Calculated properties

compound, space group, system, method, remark, result, experiment
Cr3 Hf1 N4, No. 221, -, DFT-r2SCAN, not the ground state, volume 9.9 Å³ per atom, -
Bi1 Cu1 Pd2, No. 187, -, PW91, -, volume 20.1 Å³ per atom, -
In8P3As2Sb3, Pm, -3% biaxial strain in the (100) plane, DFT-PBEsol, -, "energy relative to the unstrained cell 18.91 meV/atom; mean in-plane stress, positive in tension -3.539 GPa", -
Ge1 Si3, No. 160, +2.4% biaxial strain in the (0001) plane, MACE-MPA-0 (machine-learned potential), -, volume 21.9 Å³ per atom, -
F2 O1 Sn2, No. 12, +0.5% biaxial strain in the (001) plane, rev-vdW-DF2, -, lattice constant a 9.256 Å; lattice constant b 7.946 Å; lattice constant c 5.160 Å; density 5.150 g/cm³; mean distance to the nearest neighbour 2.135 Å; shortest distance from O to its first shell of neighbours 2.079 Å, "F2 O1 Sn2 (C2/m): a = 9.296, b = 8.076, c = 5.074 Å (diffraction structure determination, on the paper's own axes); unstrained F2 O1 Sn2 (C2/m): density 5.11 g/cm³ (single crystal, measured density)"
S7 Se1 Ti2 W2, No. 6, -, rev-vdW-DF2, -, density of states within about 0.4 eV of the Fermi level 0.513 states/eV per atom, -
Ga1 S1, -, "two-dimensional (2D) nanosheet, +1.6% uniaxial strain along a shortest lattice vector", PW91, -, "energy relative to the unstrained cell 1.495 meV/atom; uniaxial stress, positive in tension 1.107 N/m", -
As1 O8 P1 Sc2, No. 119, -, DFT-r2SCAN, -, calculated band gap 4.89 eV, -
ilmenite-type ZnSnO3, No. 148, -, DFT-r2SCAN, -, energy relative to the P2/c structure -135.3 meV/atom, -
O14 P4 Ti1 V1, No. 1, -2% biaxial strain in the (001) plane, DFT-PBE, doubtful: the gap is so narrow that the bands may be inverted, mean electron mass 5.96 electron masses, -
Ag2 Cu1 Ni3 Sn2, No. 25, +1% biaxial strain in the (001) plane, LAK, -, density of states within about 0.2 eV of the Fermi level 0.485 states/eV per atom, -
GaTe, -, sheet, PW91, -, electron affinity 3.95 eV, -
Co1 Pd1 Si4, No. 123, -, DFT-PBE, -, volume 14.4 Å³ per atom, -
Hf3 N8 Ti5, No. 10, -, DFT-PBEsol, -, calculated band gap 0.00 eV, -
Fe1 Mo4 S8, No. 216, -, DFT-PBEsol, -, density 5.207 g/cm³; mean distance to the nearest neighbour 2.297 Å; lattice constant a 9.612 Å; mean distance from the Mo site to its 6 nearest neighbours 2.442 Å, -
O9 Pb2 Sn1 Zr3, No. 123, -, MACE-MPA-0 (machine-learned potential), -, energy of formation -2.50 eV per atom, -